First-principles data

crystal, symmetry, case, functional, remark, result, experiment
Mo3Se4Te4W, "Imm2, No. 44", (010) in-plane biaxial strain of +0.75%, rVV10, -, cell length a 3.500 angstrom; b-axis lattice constant 27.55 angstrom; lattice constant c 6.044 angstrom; density 7.395 g/cm3; mean nearest-neighbour distance 2.640 angstrom; minimum first-shell coordination distance d_min of W 2.592 angstrom, -
As2Cd4Se, "P-6m2, No. 187", -, PET-OMAD-S (machine-learned potential), -, formation energy from the elements -0.1 eV atom⁻¹, -
Al4As3N, "Cmmm, No. 65", -, PET-OMAD-S (machine-learned potential), -, atomic volume 16 Å3/atom, -
SnSi3Ge4, P-43m, +2% biaxial strain in the (001) plane, MACE-MPA-0 (machine-learned potential), -, softest optical mode frequency at q = 0 (negative if unstable) 78.98 1/cm, -
Ga3AlP3Sb, P3m1, +3% biaxial strain in the (10-10) plane, GGA-PBEsol, -, lattice constant c 13.50 angstrom; density 4.047 g/cm3; mean nearest-neighbour distance 2.427 angstrom; minimum first-shell coordination distance d_min of Sb 2.588 angstrom; maximum distance from Sb to its first-shell neighbors 2.704 angstrom; strain component in the direction normal to (10-10) -1.780 %, -
F4IP, "P4/nmm, No. 129", -, LDA, -, formation energy from the elements -1.9 eV atom⁻¹, -
CO8Si3, "C2/m, No. 12", -, GGA-PBE, -, theoretical smallest direct gap 3.172 eV, -
Ag2GaInS4, "I-4, No. 82", external pressure of 2 GPa, GGA-PBE, -, cell length a 5.790 angstrom; lattice constant c 10.94 angstrom; density 4.786 g/cm3; mean nearest-neighbour distance 2.383 angstrom; minimum first-shell coordination distance d_min of In 2.487 angstrom; maximum distance from In to its first-shell neighbors 2.487 angstrom, -
CuGaSe2, "P3m1, No. 156", -, LDA, doubtful: it includes the strain energy of another functional's geometry, formation energy from the elements -0.3 eV atom⁻¹, "CuGaSe2 (I-42d): formation enthalpy = -316.6 kJ/mol, or -0.8203 eV/atom"
Ag2GeLi4Zn, "R3m, No. 160", [0001] axis strained uniaxially by +1.5%, GGA-PBE, -, theoretical E_gap 0.0 eV, -
AgGeNi2, "Fm-3m, No. 225", in the Ni2ZnGe lattice, r²SCAN, -, elastic stiffness constant C44 59.15 GPa; largest on-site spin moment 0.000 Bohr magnetons; isotropic Poisson ratio (VRH) 0.441, -
B1 FNa, -, (111) in-plane biaxial strain of -0.75%, LDA, -, theoretical smallest direct gap 6.757 eV, unstrained FNa (Fm-3m): optical gap = 10.6 eV (lowest absorption peak)